Computed values

We ran DFT (PBEsol) on a (0001)-oriented surface of geikielite (magnesium titanate) (space group R3̄) (4.6 Å thick film) and found that its surface energy γ is 1.16 J/m2.
We ran DFT (PBE) on B substituting for Al in InGaAlN3 (space group P3m1) (1 in 4) and found that its cell parameter a is 3.253 Å, its cell parameter along the c axis is 8.052 Å, its ⟨d⟩ from the doped site to its 4 NNs is 1.735 Å and its ΔV_atom/V_atom is -3.590 %.
We ran DFT (PBE) on rhombohedral lithium niobate(112̄0) surface (space group R3c) (10.3 Å thick film) and found that its CBM depth below vacuum is 3.82 eV. Experimentally, LiNbO3 (R3c) has an electron affinity of 1.5 eV.
When K4Br3Cl (space group Im-3m) is calculated with DFT (PBE), the atomic volume is 31.8 Å³ per atom.
When orthorhombic platinum silicide(0 0 1) surface (space group Pnma) (12.0 Å thick film) is calculated with DFT (PBE), the surface energy γ is 1.43 J/m2.
When a two-dimensional crystal of Hf3 Se8 V1 (space group C2/m) (1L) is calculated with PBE+D3(BJ) (remark: doubtful), the energy of cleavage is 0.48 J/m2.
We ran DFT (PBEsol) on C2 Ru1 (space group Pmmn) and found that its D(E) averaged from about 0.2 eV below to about 0.2 eV above EF is 0.531 states/eV per atom, its G_VRH is 96.90 GPa, its Hill Young's modulus EH is 249.2 GPa, its Poisson's ratio from the Hill-averaged bulk and shear moduli is 0.286, its longitudinal wave speed cL in a polycrystal is 6.565 km/s and its shear sound speed (polycrystalline) is 3.595 km/s.
When ordered Hg₀.₅Zn₀.₅Se₀.₅Te₀.₅(112̄0) surface (space group R3m) (4.3 Å thick film) is calculated with DFT (r2SCAN), the calculated minimum direct band gap is 1.915 eV.
When Hf2TiCN2 (space group P3m1) is calculated with DFT (PBEsol) (remark: doubtful: it includes the strain energy of another functional's geometry), the ΔHf is -1.62 eV per atom.
When ordered AgBr₀.₅Cl₀.₅ (space group P4/mmm) is calculated with B3LYP, the calculated bandgap energy is 2.34 eV.
We ran LAK on a (101̄1)-oriented surface of TiO₂ (titanium dioxide) (space group P6₂22) (3.9 Å thick film) and found that its CBM depth below vacuum is 4.71 eV. Measurements on TiO2 (rutile, P42/mnm) find an electron affinity of 3.9 eV (approximate).
When N5 Sc4 Y1(1 0 0) surface (space group C2/m) (14.1 Å thick film) is calculated with DFT (PBE), the CBM depth below vacuum is 3.49 eV.
When K1 Rb1 S3(1 0 0) surface (space group Cmc2₁) (14.7 Å thick film) is calculated with DFT (r2SCAN), the mean NN distance is 2.525 Å, the film thickness measured between the outermost atomic centers is 14.44 Å and the minimum interatomic distance is 2.057 Å.
When B8 Sc3 Y1 (space group P6/mmm) is calculated with DFT-LDA, the D(E) averaged from about 0.4 eV below to about 0.4 eV above EF is 0.313 states/eV per atom.
We ran PW91 on a (1 0 0)-oriented surface of Ta₂O₅ (tantalum pentoxide) (space group Cmmm) (9.7 Å thick film) and found that its valence band maximum below the vacuum level is 6.22 eV.
When the (110) surface of zinc-blende AlP (space group F-43m) (7.8 Å film) is calculated with DFT-LDA, the valence band maximum below the vacuum level is 5.92 eV.
When the Sb_Te defect in ordered MoSe₁.₅Te₀.₅ (space group P3̄m1) (1 in every 6 substituted) is calculated with DFT-LDA (remark: doubtful), the total magnetic moment per cell is 0.341 μ_B and the maximum site-projected spin moment is 0.044 μ_B.
When Ag1 Cu1(112̄0) surface (space group R3̄m) (9.6 Å thick film) is calculated with WC (remark: doubtful: it includes the strain energy of another functional's geometry), the surface energy γ is 1.45 J/m2.
When Mo1 Ni4(0 0 1) surface (space group I4/m) (7.0 Å thick film) is calculated with DFT (PBEsol), the calculated bandgap energy is 0.00 eV. In the lab, bulk Mo1 Ni4 (I4/m) shows a band gap of 0 eV (metallic, no gap).
We ran PET-OMat-S (machine-learned potential) on the As_Se defect in ordered Ta₀.₅Nb₀.₅SeTe (space group P6̄m2) (1 in every 8 substituted) (remark: doubtful: it includes the strain energy of another functional's geometry) and found that its substitution energy E_sub is 1.40 eV.
We ran PET-MAD-S 1.6+D3(BJ) (machine-learned potential) on HfZrS2Se2 (space group P2/m) and found that its atomic volume is 24.2 Å³ per atom.
When a neutral Bi-on-Sb antisite in a sheet of SnBiSbTe4 (28-atom cell, from the pure elements) is calculated with LAK (remark: doubtful: it includes the strain energy of another functional's geometry), the formation energy E_f is -0.21 eV.
When the (100) surface of HfO2 (space group P42/nmc) (7.1 Å film) is calculated with HSE06@PBE, the valence band maximum below the vacuum level is 6.98 eV.
We ran DFT (PBEsol) on ordered GeS₀.₅Te₀.₅(0 1 0) surface (space group Cm) (6.0 Å thick film) and found that its valence band maximum below the vacuum level is 4.81 eV.